Sc6Al2CN (Fm-3m), -1.2% uniaxial strain along [111]; PBEsol; calculated band gap 0.00 eV
NbRu (P4/nmm); AM05; calculated band gap 0.00 eV
Hf2Nb2Al3 (P6/mmm), on the lattice of Hf2Zr2Al3; HISS; calculated band gap 0.00 eV
Ca₂Y₂AgAuTe₆ (Amm2), -1% (001) biaxial strain; HSE06; calculated band gap 1.26 eV
W-Mo compound W₅Mo₃ (P-4m2); HISS; calculated band gap 0.00 eV
Cu₂HgGeS₂Te₂ (Fmm2), using the Cu₂HgSnS₂Te₂ cell parameters; HSE06 (remark: doubtful); calculated band gap 0.59 eV
Li₄SrSb₂ (lithium strontium antimonide) (R-3m); r²SCANh; calculated band gap 1.40 eV
Cd4MgS5 (R3m); revM06; calculated band gap 3.76 eV
Ca₂Rh₃Sb (calcium rhodium antimonide) (R-3m); BLYP; calculated band gap 0.00 eV
Ti₂GeC (R3m); r2SCAN; calculated band gap 0.00 eV; vs observed: Ti2GeC (MAX phase): band gap = 0 eV (metallic, no gap)
Cd4S3Se (I4/mmm); r²SCAN-L; calculated band gap 0.36 eV
SbF3 (Ama2); HSE06+D3; calculated band gap 5.63 eV; vs observed: optical gap = 4.3 eV (UV-vis-NIR absorption edge)